First-principles data

formula  symmetry  theory  result  measured
NaLiMnCl$_6$  P312  r²SCAN+U shifted to the HSE06 gap  index of refraction at 589 nm for light polarized perpendicular to the c-axis 2.35; index of refraction for c-polarized light (589 nm) 2.20  -
NaLi$_2$SbCl$_8$  P$\bar{1}$  r²SCAN+rVV10 shifted to the HSE06 gap  refractive index at 589 nm in a direction 24° from the b axis 1.76; n at 589 nm along the indicatrix axis 23° from the crystallographic c axis 1.91; refractive index for 589 nm light polarised at an angle of 28° to the a-axis 2.02  -
Tl$_2$(SH)Br  P2$_1$/m  r²SCAN+rVV10 shifted to the HSE06 gap  refractive index for 589 nm light polarised at an angle of 8° to the a-axis 2.59; n (λ = 589 nm, E nearly ⊥ ab) 2.73; refractive index n$_b$ at 589 nm 2.88  -
HgCoCl4  P-42c  r²SCAN+U+rVV10 shifted to the HSE06 gap  index of refraction at 589 nm for light polarized perpendicular to the c-axis 1.91; index of refraction for c-polarized light (589 nm) 1.93  -
NiCO$_3$  Pna2$_1$  r²SCAN+U shifted to the HSE06 gap  refractive index along the a axis at 589 nm 1.75; refractive index n$_b$ at 589 nm 1.82; index of refraction for c-polarized light (589 nm) 1.84  NiCO3 (R-3c): refractive index 1.913 (powder, at 589 nm, in the basal plane, grain immersion in white light), refractive index 1.721 (at 589 nm, along c, optical examination in visible light)
La$_2$ZrS$_5$  Pnma  r²SCAN shifted to the HSE06 gap  refractive index along the a axis at 589 nm 3.02; refractive index n$_b$ at 589 nm 3.21; index of refraction for c-polarized light (589 nm) 3.02  -
VSe$_2$  Cmce  r²SCAN+rVV10 shifted to the HSE06 gap  refractive index along the a axis at 589 nm 4.25; refractive index n$_b$ at 589 nm 4.25; index of refraction for c-polarized light (589 nm) 3.57  -
CsLiMo3O10  Pnma  r²SCAN shifted to the HSE06 gap  refractive index along the a axis at 589 nm 2.08; refractive index n$_b$ at 589 nm 2.07; index of refraction for c-polarized light (589 nm) 2.07  -
RbTl$_2$MoF$_6$  P2$_1$/c  r²SCAN+U shifted to the HSE06 gap  refractive index n$_b$ at 589 nm 1.75; n at 589 nm along the indicatrix axis 13° from the crystallographic c axis 1.76; refractive index for 589 nm light polarised at an angle of 21° to the a-axis 1.77  -
Na$_6$PoO$_6$  R$\bar{3}$  r²SCAN shifted to the HSE06 gap  index of refraction at 589 nm for light polarized perpendicular to the c-axis 1.83; index of refraction for c-polarized light (589 nm) 1.88  -
Cs$_3$LaAc$_2$S$_6$  C2/m  r²SCAN+rVV10 shifted to the HSE06 gap  refractive index at 589 nm normal to the ab plane 2.12; refractive index along the a axis at 589 nm 2.21; refractive index n$_b$ at 589 nm 2.21  -
CsCuScCl5  C2/c  r²SCAN+rVV10 shifted to the HSE06 gap  n at 589 nm along the indicatrix axis 27° from the crystallographic c axis 1.84; refractive index for 589 nm light polarised at an angle of 48° to the a-axis 1.93; refractive index n$_b$ at 589 nm 1.96  -
CrNb2O6  P42/mnm  r²SCAN+U shifted to the HSE06 gap  index of refraction at 589 nm for light polarized perpendicular to the c-axis 2.58; index of refraction for c-polarized light (589 nm) 3.61  -
Nb$_2$Ru$_3$Ge$_2$  R3m  r²SCAN shifted to the HSE06 gap  index of refraction at 589 nm for light polarized perpendicular to the c-axis 6.96; index of refraction for c-polarized light (589 nm) 7.06  -
Zr$_2$ON$_2$  P1  r²SCAN shifted to the HSE06 gap  n at 589 nm along the indicatrix axis 46° from the crystallographic c axis 2.67; refractive index for 589 nm light polarised at an angle of 45° to the a-axis 2.70; n at 589 nm along the indicatrix axis 55° from the crystallographic c axis 2.72  -
Fr$_3$PbHg$_2$F$_9$  P$\bar{3}$m1  r²SCAN shifted to the HSE06 gap  index of refraction at 589 nm for light polarized perpendicular to the c-axis 1.78; index of refraction for c-polarized light (589 nm) 1.79  -
C$_{30}$H$_{34}$Co$_2$N$_4$O$_8$  P$\bar{1}$  r²SCAN+rVV10 shifted to the HSE06 gap  refractive index at 589 nm in a direction 40° from the b axis 1.61; refractive index for 589 nm light polarised at an angle of 27° to the a-axis 1.72; n at 589 nm along the indicatrix axis 44° from the crystallographic c axis 1.80  -
KSr2USe5  Immm  r²SCAN+rVV10 shifted to the HSE06 gap  refractive index along the a axis at 589 nm 2.90; refractive index n$_b$ at 589 nm 3.02; index of refraction for c-polarized light (589 nm) 3.09  -
Tl2PbBr4  Pbam  r²SCAN+rVV10 shifted to the HSE06 gap  refractive index along the a axis at 589 nm 2.33; refractive index n$_b$ at 589 nm 2.25; index of refraction for c-polarized light (589 nm) 2.31  -
NiTa2O6  P321  r²SCAN+U shifted to the HSE06 gap  index of refraction at 589 nm for light polarized perpendicular to the c-axis 2.24; index of refraction for c-polarized light (589 nm) 2.34  -
C6H15Cl3N3Sc  P21/m  r²SCAN+rVV10 shifted to the HSE06 gap  n at 589 nm along the indicatrix axis 27° from the crystallographic c axis 1.61; refractive index for 589 nm light polarised at an angle of 57° to the a-axis 1.65; refractive index n$_b$ at 589 nm 1.65  -
C$_{27}$H$_{20}$Br$_2$O$_3$  P1  r²SCAN+rVV10 shifted to the HSE06 gap  refractive index at 589 nm in a direction 50° from the b axis 1.73; n at 589 nm along the indicatrix axis 24° from the crystallographic c axis 1.83; refractive index for 589 nm light polarised at an angle of 19° to the a-axis 1.93  -
CsPbBiCl6  P312  r²SCAN+rVV10 shifted to the HSE06 gap  index of refraction at 589 nm for light polarized perpendicular to the c-axis 1.89; index of refraction for c-polarized light (589 nm) 1.87  -
Li$_2$ThGeSe$_4$  P2/m  r²SCAN shifted to the HSE06 gap  index of refraction at 589 nm approximately perpendicular to the bc-plane 3.00; refractive index n$_b$ at 589 nm 3.34; n at 589 nm along the indicatrix axis 6° from the crystallographic c axis 3.38  -
TlZrF$_5$  P2$_1$/c  r²SCAN shifted to the HSE06 gap  refractive index n$_b$ at 589 nm 1.74; refractive index at 589 nm normal to the ab plane 1.75; refractive index along the a axis at 589 nm 1.77  -
BaSn$_2$S$_3$  P2$_1$/m  r²SCAN+rVV10 shifted to the HSE06 gap  n at 589 nm along the indicatrix axis 9° from the crystallographic c axis 3.24; index of refraction at 589 nm approximately perpendicular to the bc-plane 3.32; refractive index n$_b$ at 589 nm 3.41  -
SrV$_2$O$_6$  Pnma  r²SCAN shifted to the HSE06 gap  refractive index along the a axis at 589 nm 2.25; refractive index n$_b$ at 589 nm 2.15; index of refraction for c-polarized light (589 nm) 2.26  -
Rb$_2$Li$_4$Gd$_4$S$_9$  C2/m  r²SCAN shifted to the HSE06 gap  refractive index n at 589 nm for polarisation normal to (100) 2.24; refractive index n$_b$ at 589 nm 2.32; index of refraction for c-polarized light (589 nm) 2.33  -
Rb$_3$Fe$_2$Cl$_9$  P$\bar{3}$m1  r²SCAN+U+rVV10 shifted to the HSE06 gap  index of refraction at 589 nm for light polarized perpendicular to the c-axis 2.03; index of refraction for c-polarized light (589 nm) 2.00  -
Tl$_2$PO$_3$  Pbca  r²SCAN shifted to the HSE06 gap  refractive index along the a axis at 589 nm 2.24; refractive index n$_b$ at 589 nm 2.22; index of refraction for c-polarized light (589 nm) 2.17  -
Ba$_4$Pd$_3$O$_9$  P1  r²SCAN shifted to the HSE06 gap  refractive index at 589 nm in a direction 8° from the b axis 2.31; n (λ = 589 nm, E nearly ⊥ ab) 2.32; refractive index along the a axis at 589 nm 2.56  -
MgWO$_4$  Pbcn  r²SCAN shifted to the HSE06 gap  refractive index along the a axis at 589 nm 2.21; refractive index n$_b$ at 589 nm 2.06; index of refraction for c-polarized light (589 nm) 2.23  MgWO4 (P2/c): refractive index 2.2027 (at 633 nm, greatest principal value, prism coupler), refractive index 1.988 (at 633 nm, least principal value, prism coupler)